Calculated properties

At the r2SCAN+U level, CoPt₃O₆ (Cmmm, #65) shows a theoretical density of 11.00 g/cm3 and an energy relative to the most stable decomposition products of -35 meV/atom.
At the r2SCAN level, the (001) facet of Bi₇Ta₃O₁₈ (P1, #1) (remark: perhaps lowered by a distortion) shows a surface energy of 0.7 J m-2.
According to G₀W₀@r2SCAN, before the exciton, B-type samarium(III) oxide (remark: 4f levels left out) has a calculated QP gap E_g (G₀W₀, no e–h interaction) of 5.89 eV.
According to r2SCAN+rVV10, LiRhIn₄ (I4/mcm, #140) has a V/N of 20 Å³ per atom.
According to r2SCAN, the (112̄2) facet of AlB2-type yttrium diboride has a work function Φ of 3.0 eV.
At the HSE06+D3 level, Ga2SeS (Pnma) shows a calculated direct band gap of 1.96 eV, a bandgap calculated with spin–orbit coupling (SOC) of 1.94 eV, a theoretical density of 4.65 g/cm3 and an energy relative to the most stable decomposition products of 7 meV/atom.
According to r2SCAN, LiBC (P-6m2) (no spin) has a V/N of 8 Å³ per atom.
According to r2SCAN+U, interstitial sulfur in Ba₂FeUO₆ (Fm3̄m, #225) has a Δμ_tot of the cell upon incorporation of a single S atom of 0.00 μ_B.
According to HSE06, BiAuO2 (P63/mmc) has a calculated direct band gap of 2.17 eV and a bandgap calculated with spin–orbit coupling (SOC) of 1.29 eV.
According to r2SCAN+rVV10, perovskite lanthanum rhodate has a V/N of 12 Å³ per atom. As measured, it has a volume of 12.43 Å³/atom (294 K, diffraction).
According to RPBE, the (010) facet of Fe₅Co (Cmmm, #65) has an adsorption energy of COOH calculated with the RPBE functional of -0.91 eV, an adsorption energy of HCOO calculated with the RPBE functional of -1.28 eV and an E_ads(COOH) − E_ads(HCOO) (RPBE) of 0.368 eV.
According to r2SCAN, the dilute limit of Se doping in V₄GaC₃ (P6₃/mmc, #194) has a ΔH_sol(Se on C site) of 3.29 eV, an enthalpy of solution of Se substituting for C at the solubility limit of 4.66 eV and a Se_C defect relaxation volume ΔV_rel of 14.5 Å^3.
According to r2SCAN+rVV10, BaCu₂Sb₂ (P4/nmm, #129) has a shear modulus of 32 GPa and a modulus of elasticity in tension of 82 GPa.
At the r2SCAN level, SrAg2SiS4 (I222) shows a minimum swap energy ΔE_swap over pairs of unlike atoms of 0.90 eV.
According to r2SCAN+rVV10, rhombohedral antimony(III) selenide has an energy of exfoliation of 19.7 meV Å⁻².
At the r2SCAN level, Zn₁₇MnW₁₈N₃₆ (P3̄m1, #164) shows a heat of formation of -0.4 eV/atom.
At the r2SCAN level, Sc₄ZrN₅ (Immm, #71) shows a heat of formation of -2.2 eV/atom.
At the r2SCAN level, SrRh₂Si₂ (I4/mmm, #139) shows a shear modulus of 71 GPa and a modulus of elasticity in tension of 170 GPa.
According to HSE06, BiCuTe₂ (Pnma, #62) has a calculated direct band gap of 1.10 eV and a bandgap calculated with spin–orbit coupling (SOC) of 0.41 eV.
According to derived from a search for surface states (r2SCAN+rVV10), zinc-blende ZnTe has a semilocal E_g(surface)/E_g(bulk) of 100 %.
At the RPBE level, the (110) surface of Er2CuAl (P4/mmm) shows an energy of hydrogen adsorption with the revised Perdew–Burke–Ernzerhof (RPBE) functional of -0.67 eV.
According to r2SCAN, Co2FeSi (Fm-3m) has a magnetic moment of 1.5 μB/atom. Experiment gives it a saturation moment per atom of 1.48 μB (1.8 K, SQUID magnetometry).
According to HSE06, BiIn₇Se₂₀ (Cm, #8) has a bandgap calculated with spin–orbit coupling (SOC) of 1.41 eV.
According to HSE06, SnSb₁₂O₂₀ (I23, #197) has a calculated E_g of 3.1 eV.
According to r2SCAN, ZrIn₂Ga (I4/mmm, #139) has a theoretical density of 7.86 g/cm3, an energy relative to the most stable decomposition products of 13 meV/atom, an E_coh of 3.73 eV/atom and an electronic density of states at the Fermi level N(E_F) of 0.27 per eV per atom.
According to r2SCAN+rVV10, Cs₂AgTaTe₄ (Fddd, #70) has a calculated direct band gap of 1.88 eV.
According to G₀W₀@HSE06, with spin-orbit coupling where it matters, at 300 K, Mg₇In₈SnSe₁₆S₄ (P3m1, #156) (start: HSE06, carriers: holes) has a valence-band density of states mass from G₀W₀ of 1.31 m0.
At the r2SCAN+rVV10 level, Pb₂CdBr₆ (P3̄1m, #162) shows a V/N of 33 Å³ per atom.
At the r2SCAN level, Sc₂InN (P6₃/mmc, #194) shows a theoretical density of 5.30 g/cm3, an energy relative to the most stable decomposition products of 39 meV/atom, an E_coh of 5.14 eV/atom and an electronic density of states at the Fermi level N(E_F) of 0.54 per eV per atom.
At the r2SCAN level, CrRhGe (P6̄2m, #189) shows a heat of formation of -0.4 eV/atom.
According to r2SCAN, the (101) facet of scandium monogermanide (Cmcm, #63) has a surface energy of 1.1 J m-2.
At the BEEF-vdW, on RPBE's structures level, the (10-11) surface of AlB2-type NbB2 (P6/mmm) shows a ΔE_CO* (BEEF-vdW) of -1.18 eV.